Task: estimate the r2SCAN+rVV10 result for Cs2AgGaF6 (space group Fm-3m).
Answer: highest vibration at Γ, without the longitudinal shift 523 cm⁻¹, frequency of the strongest Raman line 523 cm⁻¹, scattering efficiency of the strongest Raman line above 50 cm⁻¹ 38.4 10⁻⁹ per cm and steradian, scattering efficiency of all the Raman lines above 50 cm⁻¹, longitudinal ones aside 45.6 10⁻⁹ per cm and steradian and share of the strongest Raman line in the spectrum's area 84 %

Q: What does r2SCAN+rVV10 give for CsAgF4 (space group I4/mcm)?
A: The highest vibration at Γ, without the longitudinal shift is 594 cm⁻¹.

Task: estimate the r2SCAN result for CoP2 (space group Pnnm).
Answer: highest vibration at Γ, without the longitudinal shift 485 cm⁻¹, lowest optical vibration 230 cm⁻¹ and root-mean-square frequency of the vibrations 315 cm⁻¹

Q: What does r2SCAN give for KOCN (space group Pbcm)?
A: The highest vibration at Γ, without the longitudinal shift is 2224 cm⁻¹, the strongest Raman line between 700 and 1400 cm⁻¹ is 1271 cm⁻¹, the scattering efficiency of the strongest Raman line between 700 and 1400 cm⁻¹ is 40.6 10⁻⁹ per cm and steradian, the scattering efficiency of all the Raman lines between 700 and 1400 cm⁻¹, longitudinal ones aside is 48.7 10⁻⁹ per cm and steradian and the share of the strongest Raman line between 700 and 1400 cm⁻¹ in the spectrum's area is 11 %.

Q: What does r2SCAN give for CsI2Br (space group Pnma)?
A: The highest vibration at Γ, without the longitudinal shift is 163 cm⁻¹.

Q: What does r2SCAN give for LuCoSi3 (space group Cmmm)?
A: The highest vibration at Γ, without the longitudinal shift is 463 cm⁻¹, the lowest optical vibration is 79 cm⁻¹ and the frequency of Lu in step with its own copies is 106 cm⁻¹.

Q: What does r2SCAN+rVV10 give for CsHg2ScCl6 (space group C2/m)?
A: The highest vibration at Γ, without the longitudinal shift is 303 cm⁻¹, the strongest Raman line between 120 and 400 cm⁻¹ is 155 cm⁻¹, the scattering efficiency of the strongest Raman line between 120 and 400 cm⁻¹ is 447.0 10⁻⁹ per cm and steradian, the scattering efficiency of all the Raman lines between 120 and 400 cm⁻¹, longitudinal ones aside is 1371.9 10⁻⁹ per cm and steradian and the share of the strongest Raman line between 120 and 400 cm⁻¹ in the area of all above 50 cm⁻¹, longitudinal ones aside is 31 %.

Q: What does r2SCAN give for BaAg2As2 (space group I4/mmm)?
A: The highest vibration at Γ, without the longitudinal shift is 181 cm⁻¹ and the lowest optical vibration is -36 cm⁻¹.

Task: estimate the r2SCAN+rVV10 result for MoO2(SeO3) (space group P2_1/m).
Answer: highest vibration at Γ, without the longitudinal shift 1021 cm⁻¹, strongest Raman line between 700 and 1400 cm⁻¹ 762 cm⁻¹, scattering efficiency of the strongest Raman line between 700 and 1400 cm⁻¹ 1274.1 10⁻⁹ per cm and steradian, scattering efficiency of all the Raman lines between 700 and 1400 cm⁻¹, longitudinal ones aside 2850.0 10⁻⁹ per cm and steradian and share of the strongest Raman line between 700 and 1400 cm⁻¹ in the spectrum's area 29 %

Task: estimate the r2SCAN result for TlLaMo2O8 (space group P4/nnc).
Answer: highest vibration at Γ, without the longitudinal shift 933 cm⁻¹, strongest Raman line between 120 and 400 cm⁻¹ 309 cm⁻¹, scattering efficiency of the strongest Raman line between 120 and 400 cm⁻¹ 255.0 10⁻⁹ per cm and steradian, scattering efficiency of all the Raman lines between 120 and 400 cm⁻¹, longitudinal ones aside 749.0 10⁻⁹ per cm and steradian and share of the strongest Raman line between 120 and 400 cm⁻¹ in the spectrum's area 19 %

When Cs2NaScCl6 (Fm-3m) is measured, the highest zone-centre phonon is 294 cm⁻¹ (Raman spectroscopy).
Task: estimate the r2SCAN+rVV10 result for double perovskite Cs2NaScCl6 (space group Fm-3m).
Answer: highest vibration at Γ, without the longitudinal shift 304 cm⁻¹, strongest Raman line between 120 and 400 cm⁻¹ 147 cm⁻¹, scattering efficiency of the strongest Raman line between 120 and 400 cm⁻¹ 115.1 10⁻⁹ per cm and steradian, scattering efficiency of all the Raman lines between 120 and 400 cm⁻¹, longitudinal ones aside 171.6 10⁻⁹ per cm and steradian and share of the strongest Raman line between 120 and 400 cm⁻¹ in the spectrum's area 61 %

Measurements on Cs2NaInCl6 (Fm-3m) find a highest zone-centre phonon of 292 cm⁻¹ (powder, Raman spectroscopy).
Task: estimate the r2SCAN+rVV10 result for double perovskite Cs2NaInCl6.
Answer: highest vibration at Γ, without the longitudinal shift 298 cm⁻¹, strongest Raman line between 120 and 400 cm⁻¹ 139 cm⁻¹, scattering efficiency of the strongest Raman line between 120 and 400 cm⁻¹ 109.5 10⁻⁹ per cm and steradian, scattering efficiency of all the Raman lines between 120 and 400 cm⁻¹, longitudinal ones aside 209.0 10⁻⁹ per cm and steradian and share of the strongest Raman line between 120 and 400 cm⁻¹ in the area of all above 50 cm⁻¹, longitudinal ones aside 50 %

Q: What does r2SCAN give for Rb2CoH5 (space group P4/mmm)?
A: The highest vibration at Γ, without the longitudinal shift is 1772 cm⁻¹, the frequency of the strongest infrared line is 700 cm⁻¹, the share of the strongest infrared line in the strength of all is 54 %, the strength of the strongest infrared line is 7033 km/mol per formula unit and the strength per volume of all the infrared lines is 101.30 km/mol per Å³.

Q: What does r2SCAN give for HfNiH3 (space group Cmcm)?
A: The highest vibration at Γ, without the longitudinal shift is 1365 cm⁻¹, the lowest optical vibration is 91 cm⁻¹ and the frequency of H in step with its own copies is 1109 cm⁻¹.

Q: What does r2SCAN give for Rb3Ta3O6(BO3)2 (space group P-62m)?
A: The highest vibration at Γ, without the longitudinal shift is 1298 cm⁻¹, the scattering efficiency of the strongest Raman line between 120 and 400 cm⁻¹ is 50.7 10⁻⁹ per cm and steradian, the scattering efficiency of all the Raman lines between 120 and 400 cm⁻¹, longitudinal ones aside is 151.8 10⁻⁹ per cm and steradian and the share of the strongest Raman line between 120 and 400 cm⁻¹ in the spectrum's area is 17 %.

In the lab, SrWO4 (I41/a) shows a highest zone-centre phonon of 921 cm⁻¹ (room-temperature Raman scattering).
Task: estimate the r2SCAN result for scheelite SrWO4.
Answer: highest vibration at Γ, without the longitudinal shift 933 cm⁻¹, strongest Raman line between 700 and 1400 cm⁻¹ 931 cm⁻¹, scattering efficiency of the strongest Raman line between 700 and 1400 cm⁻¹ 241.8 10⁻⁹ per cm and steradian, scattering efficiency of all the Raman lines between 700 and 1400 cm⁻¹, longitudinal ones aside 287.7 10⁻⁹ per cm and steradian and share of the strongest Raman line between 700 and 1400 cm⁻¹ in the spectrum's area 37 %

Task: estimate the r2SCAN result for NaAu4Al4 (space group I422).
Answer: highest vibration at Γ, without the longitudinal shift 388 cm⁻¹, lowest optical vibration 38 cm⁻¹ and frequency of Na in step with its own copies 82 cm⁻¹

Q: What does r2SCAN give for TiTaH3 (space group Pmm2)?
A: The highest vibration at Γ, without the longitudinal shift is 1574 cm⁻¹, the lowest optical vibration is 196 cm⁻¹ and the frequency of H in step with its own copies is 1297 cm⁻¹.

Q: What does r2SCAN give for CaCu2Au3 (space group P6/mmm)?
A: The highest vibration at Γ, without the longitudinal shift is 235 cm⁻¹, the lowest optical vibration is 38 cm⁻¹ and the frequency of Ca in step with its own copies is 102 cm⁻¹.

Q: What does r2SCAN+rVV10 give for BiCl2F (space group Pnma)?
A: The highest vibration at Γ, without the longitudinal shift is 415 cm⁻¹, the strongest Raman line between 120 and 400 cm⁻¹ is 185 cm⁻¹, the scattering efficiency of the strongest Raman line between 120 and 400 cm⁻¹ is 690.1 10⁻⁹ per cm and steradian, the scattering efficiency of all the Raman lines between 120 and 400 cm⁻¹, longitudinal ones aside is 1845.1 10⁻⁹ per cm and steradian and the share of the strongest Raman line between 120 and 400 cm⁻¹ in the spectrum's area is 30 %.

Task: estimate the r2SCAN result for hexagonal CsMgCl3 (space group P63/mmc).
Answer: highest vibration at Γ, without the longitudinal shift 383 cm⁻¹, frequency of the strongest Raman line 254 cm⁻¹, scattering efficiency of the strongest Raman line above 50 cm⁻¹ 45.4 10⁻⁹ per cm and steradian, scattering efficiency of all the Raman lines above 50 cm⁻¹, longitudinal ones aside 92.0 10⁻⁹ per cm and steradian and share of the strongest Raman line in the spectrum's area 49 %

Task: estimate the r2SCAN result for Ca4Ga2As2S3 (space group P-3m1).
Answer: highest vibration at Γ, without the longitudinal shift 339 cm⁻¹, frequency of the strongest infrared line 233 cm⁻¹, share of the strongest infrared line in the strength of all 42 %, strength of the strongest infrared line 1878 km/mol per formula unit and strength per volume of all the infrared lines 17.58 km/mol per Å³

Task: estimate the r2SCAN result for PbTi(BO3)2 (space group R-3).
Answer: highest vibration at Γ, without the longitudinal shift 1225 cm⁻¹, strongest Raman line between 120 and 400 cm⁻¹ 380 cm⁻¹, scattering efficiency of the strongest Raman line between 120 and 400 cm⁻¹ 343.9 10⁻⁹ per cm and steradian, scattering efficiency of all the Raman lines between 120 and 400 cm⁻¹, longitudinal ones aside 405.7 10⁻⁹ per cm and steradian and share of the strongest Raman line between 120 and 400 cm⁻¹ in the spectrum's area 25 %

Q: What does r2SCAN give for ScRh3B (space group Pm-3m)?
A: The highest vibration at Γ, without the longitudinal shift is 572 cm⁻¹, the lowest optical vibration is 130 cm⁻¹ and the frequency of Sc in step with its own copies is 170 cm⁻¹.

Q: What does r2SCAN give for NaTaWO6 (space group R3)?
A: The highest vibration at Γ, without the longitudinal shift is 1014 cm⁻¹, the strongest Raman line between 120 and 400 cm⁻¹ is 172 cm⁻¹, the scattering efficiency of the strongest Raman line between 120 and 400 cm⁻¹ is 3153.5 10⁻⁹ per cm and steradian, the scattering efficiency of all the Raman lines between 120 and 400 cm⁻¹, longitudinal ones aside is 10038.6 10⁻⁹ per cm and steradian and the share of the strongest Raman line between 120 and 400 cm⁻¹ in the spectrum's area is 19 %.

Task: estimate the r2SCAN+rVV10 result for BiAlCl6 (space group P-31c).
Answer: highest vibration at Γ, without the longitudinal shift 379 cm⁻¹, strongest Raman line between 120 and 400 cm⁻¹ 265 cm⁻¹, scattering efficiency of the strongest Raman line between 120 and 400 cm⁻¹ 343.0 10⁻⁹ per cm and steradian, scattering efficiency of all the Raman lines between 120 and 400 cm⁻¹, longitudinal ones aside 649.8 10⁻⁹ per cm and steradian and share of the strongest Raman line between 120 and 400 cm⁻¹ in the spectrum's area 48 %

Q: What does r2SCAN give for Sr3WO4F4 (space group P-43m)?
A: The highest vibration at Γ, without the longitudinal shift is 903 cm⁻¹, the strongest Raman line between 700 and 1400 cm⁻¹ is 903 cm⁻¹, the scattering efficiency of the strongest Raman line between 700 and 1400 cm⁻¹ is 71.1 10⁻⁹ per cm and steradian, the scattering efficiency of all the Raman lines between 700 and 1400 cm⁻¹, longitudinal ones aside is 84.9 10⁻⁹ per cm and steradian and the share of the strongest Raman line between 700 and 1400 cm⁻¹ in the spectrum's area is 38 %.

Task: estimate the r2SCAN result for Ta2MoH2 (space group Imm2).
Answer: highest vibration at Γ, without the longitudinal shift 1499 cm⁻¹, lowest optical vibration 119 cm⁻¹ and frequency of H in step with its own copies 1303 cm⁻¹

Task: estimate the r2SCAN+D3 result for XeCl2 (space group I4/mmm).
Answer: highest vibration at Γ, without the longitudinal shift 506 cm⁻¹, frequency of the strongest Raman line 506 cm⁻¹, scattering efficiency of the strongest Raman line above 50 cm⁻¹ 2420.0 10⁻⁹ per cm and steradian, share of the strongest Raman line in the area of all above 50 cm⁻¹, longitudinal ones aside 97 % and scattering efficiency of all the Raman lines above 50 cm⁻¹, longitudinal ones aside 2484.5 10⁻⁹ per cm and steradian

Task: estimate the r2SCAN+rVV10 result for CrVO4-type InPO4.
Answer: highest vibration at Γ, without the longitudinal shift 1169 cm⁻¹, strongest Raman line between 120 and 400 cm⁻¹ 243 cm⁻¹, scattering efficiency of the strongest Raman line between 120 and 400 cm⁻¹ 49.6 10⁻⁹ per cm and steradian, scattering efficiency of all the Raman lines between 120 and 400 cm⁻¹, longitudinal ones aside 57.0 10⁻⁹ per cm and steradian and share of the strongest Raman line between 120 and 400 cm⁻¹ in the spectrum's area 29 %

Task: estimate the r2SCAN result for LaPd3Si2 (space group P6/mmm).
Answer: highest vibration at Γ, without the longitudinal shift 335 cm⁻¹, lowest optical vibration 35 cm⁻¹ and frequency of La in step with its own copies 86 cm⁻¹

Task: estimate the r2SCAN+rVV10 result for Bi2Br3Cl3 (space group P-3).
Answer: highest vibration at Γ, without the longitudinal shift 277 cm⁻¹, strongest Raman line between 120 and 400 cm⁻¹ 184 cm⁻¹, scattering efficiency of the strongest Raman line between 120 and 400 cm⁻¹ 2240.2 10⁻⁹ per cm and steradian, scattering efficiency of all the Raman lines between 120 and 400 cm⁻¹, longitudinal ones aside 4747.4 10⁻⁹ per cm and steradian and share of the strongest Raman line between 120 and 400 cm⁻¹ in the spectrum's area 35 %